Simulation summary

## (110) L21 SnPd$_2$Y surface, thickness t = 7.1 Å
HSE06 results
electron work function: 3.59 eV

## rhombohedral MnPbMg$_2$O$_6$ in No. 146, neutral V$_\text{O}$ (site 2 of 2), 40 atoms/cell
r2SCAN+rVV10 results
total spin magnetic moment of the cell: 12 μB
highest spin magnetic moment among all atomic sites: 2.638 μB

## trigonal In$_3$Pt$_2$ in No. 164, Mo$_\text{In}$ (6-fold site), 1 in every 18 substituted
r2SCAN results
ΔE$_{sub}$: 2.29 eV

## (010) orthorhombic SnZnKCs surface in No. 40, thickness t = 12.3 Å
HSE06 results
remark: doubtful: it includes the strain energy of another functional's geometry
surface formation energy: 0.37 J m⁻²

## (100) monoclinic AgSbSe$_3$ surface in No. 12, thickness t = 13.6 Å
LDA results
average DOS within approximately ±0.2 eV of the Fermi level: 0.587 states/eV per atom

## rhombohedral Ge$_3$Te$_4$ in No. 166, two-dimensional structure, 2L
BEEF-vdW results
computed E$_{gap}$: 0.00 eV

## Zn4B6O13 in I-43m, Ga substituting for Zn, 1 in 8
HSE06 results
computed largest gap near E$_F$: 3.504 eV
computed HOMO-LUMO gap: 1.405 eV
total spin magnetic moment of the cell: 1 μB
highest spin magnetic moment among all atomic sites: 0.186 μB
experiment: undoped Zn4B6O13 (I-43m): band gap 5.71 eV (UV cutoff edge in transmission)

## tetragonal InNi$_9$Sb$_2$ in No. 123
r2SCAN+SOC results
average DOS within approximately ±0.4 eV of the Fermi level: 0.649 states/eV per atom

## orthorhombic AuYLaSi$_3$ in No. 69, neutral Si$_\text{i}$, 24 atoms/cell
vdW-DF results
average DOS within approximately ±0.4 eV of the Fermi level: 0.343 states/eV per atom

## TiO$_2$-II in No. 60, Lu$_\text{Ti}$, 1 in every 16 substituted
r2SCAN+D3(BJ)-ATM results
ΔE$_{sub}$: 1.82 eV

## orthorhombic Tl$_2$FrF$_7$ in No. 65, neutral F$_\text{i}$, 30 atoms/cell
HSE06 results
remark: doubtful
computed largest gap near E$_F$: 2.271 eV

## (11$\bar{2}$0) hexagonal Zr$_4$SiC$_2$P surface in No. 187, thickness t = 6.7 Å
PBEsol results
computed E$_{gap}$: 0.00 eV

## (101) tetragonal Ag$_4$CoSc$_5$ surface in No. 123, thickness t = 9.6 Å
BEEF-vdW results
net magnetic moment μ: 0.03 μ_B/atom

## InZn$_2$La, (001) surface slab, approximately 8 Å thick, indexed in the ordered unit cell, with Al on the outermost In sites
r2SCAN results
average DOS within approximately ±0.2 eV of the Fermi level: 0.558 states/eV per atom

## (10$\bar{1}$0) hexagonal Cu$_3$LaGe$_2$ surface in No. 194, thickness t = 3.5 Å
HSE06 results
remark: doubtful
average DOS within approximately ±0.2 eV of the Fermi level: 0.343 states/eV per atom

## chalcopyrite MgSiP$_2$ in No. 122, Rh$_\text{Mg}$, 1 in every 16 substituted
r2SCAN results
lattice constant a: 5.708 Å
lattice constant c: 10.14 Å
mean distance between the dopant and its 4 nearest neighbours: 2.342 Å
atomic volume change ΔΩ/Ω$_0$: -0.951 %